Calculated properties

| Crystal | Space group | Case | experiment | Functional | Remark | Result |
|---|---|---|---|---|---|---|
| ordered PbSe$_{0.5}$Te$_{0.5}$ | Pmn2$_{1}$ | (100) surface plane, 6.8 Å thick film | bulk PbSe0.5Te0.5 (alloy, Fm-3m): band gap 0.3 eV (300 K, optical gap) | HISS | - | theoretical smallest direct gap 1.482 eV |
| orthorhombic CaFeO$_{3}$ | - | (100) surface plane, 10.5 Å thick film | - | GGA-PBEsol | - | work function 5.46 eV |
| HfTa4Si3 | I4/mcm | (101) surface, 6.8 Å film | - | HSE06 hybrid DFT | - | theoretical band gap 0.00 eV |
| Sc$_{6}$PtSn$_{2}$ | P31m | - | - | SCAN+rVV10 | - | density of states within about 0.4 eV of the Fermi level 1.157 states/eV per atom |
| CdHg3Te4 | I-42m | - | - | vdW-DF2 | - | volume 40.6 Å³/atom |
| In$_{6}$GaSn$_{2}$ | C2/m | (100) surface plane, 18.6 Å thick film | - | r2SCAN meta-GGA | - | theoretical band gap 0.00 eV |
| PdAu4Ag3 | - | (100) film, about 10 Å thick ({110} on the underlying tetragonal axes), with Li for the outermost Ag | - | optB88-vdW | - | theoretical band gap 0.00 eV |
| ordered Mg$_{0.5}$Cd$_{0.5}$Se$_{0.25}$Te$_{0.75}$ | C2 | - | - | rVV10 | - | theoretical widest gap near the Fermi level 0.955 eV; theoretical gap between filled and empty levels 0.955 eV |
| NbCoP | Pnma | (010) surface, 3.6 Å film | - | r2SCAN meta-GGA | - | surface energy 2.53 J/m2 |
| CuInSnTe$_{2}$Se$_{2}$ | P1 | - | - | PET-MAD-S 1.6+D3(BJ) (machine-learned potential) | - | energy of formation -0.37 eV/atom |
| Ti$_{2}$Ta$_{4}$Nb | P-1 | - | - | PET-MAD-S 1.6 (machine-learned potential) | - | shear modulus (Hill average) 28.83 GPa; Young's modulus (Hill average) 80.44 GPa; Poisson's ratio (Hill average) 0.395; longitudinal speed of sound in a polycrystal 3.704 km/s; transverse speed of sound in a polycrystal 1.543 km/s; elastic Debye temperature 198.8 K |
| RbAlO$_{2}$ | I-42d | - | - | HSE06 hybrid DFT | - | theoretical smallest direct gap 5.596 eV |
| Sc$_{2}$CuAl | P4/mmm | $\mathrm{Zr_{Sc}}$, doped with 6.25% zirconium | - | r2SCAN meta-GGA | - | density of states within about 0.4 eV of the Fermi level 0.639 states/eV per atom |
| RhAg$_{8}$ | I4/mmm | (001) surface plane, 8.1 Å thick film | - | vdW-DF-C09 | doubtful: it includes the strain energy of another functional's geometry | surface energy 1.55 J/m2 |
| ZnTiO$_{3}$ | P-1 | (001) surface plane, 10.0 Å thick film | bulk ZnTiO3 (R-3): band gap 3.06 eV | DFT-LDA | - | theoretical band gap 2.99 eV |
| BaIrAlO$_{6}$ | P312 | (11-20) surface plane, 10.1 Å thick film | - | GGA-PBEsol | - | surface energy 0.74 J/m2 |